| Crystal | Space group | System | experimental value | Method | Remark | Enthalpy of formation [eV/atom] |
|---|---|---|---|---|---|---|
| CeSn3 | Pm-3m | - | formation enthalpy = -234.4 kJ/mol (powder, direct calorimetry) | HSE06 | - | -0.59 |
| rock-salt NaCl | Fm-3m | - | formation enthalpy = -411.15 kJ/mol (298.15 K) | PET-OMat (a learned potential that was trained on PBE), at its own relaxed structure and not DFT's | - | -1.81 |
| MnAl2O4 spinel | - | - | formation enthalpy = -2100.4 kJ/mol (cubic, 298 K) | LAK | - | -2.94 |
| β-pyrochlore RbOs2O6 | - | - | - | HSE06 | - | -1.10 |
| W5Si3-type V5Si3 | - | - | formation enthalpy = -395 kJ/mol | LAK | - | -0.56 |
| argyrodite Ag8GeS6 | - | - | formation enthalpy = -288 kJ/mol, or -0.199 eV per atom (at 298 K, by electromotive force measurements) | vdW-DF3-opt2 | it relaxed far from the starting structure | -0.15 |
| LaOBr | P4/nmm | - | - | HSE06 | - | -3.18 |
| TiAl3-type VPt3 | - | geometry: r2SCAN | formation enthalpy = -110 kJ/mol (direct synthesis calorimetry at 1473 K) | RPA | - | -0.50 |
| Rb3Ti3O(PO4)3(P2O7) | Pca21 | - | - | optB88-vdW | - | -2.71 |
| Th2S3 | Pnma | - | formation enthalpy = -262 kcal/mol (298 K) | PBE | - | -1.97 |
| Rh2S3 | Pbcn | - | formation enthalpy = -260 kJ/mol (298 K, thermochemical tables) | PET-MAD (a learned potential that was trained on r2SCAN), at its own relaxed structure and not DFT's | - | -0.62 |
| Tl2TeI6 | P21/c | - | - | optB88-vdW | - | -0.39 |
| CrC6O6 | Pnma | - | - | PBEsol | - | -0.74 |
| Ag6Mo10O33 | P-1 | - | - | HSE06 | it relaxed far from the starting structure | -1.57 |
| GaF3 | R-3c | - | formation enthalpy = -1174.9 kJ/mol (298.15 K) | PBE+D3 | - | -2.61 |
| Pd2Ga | Pnma | - | formation enthalpy = -193.2 kJ/mol (powder, direct synthesis calorimetry) | AM05 | - | -0.68 |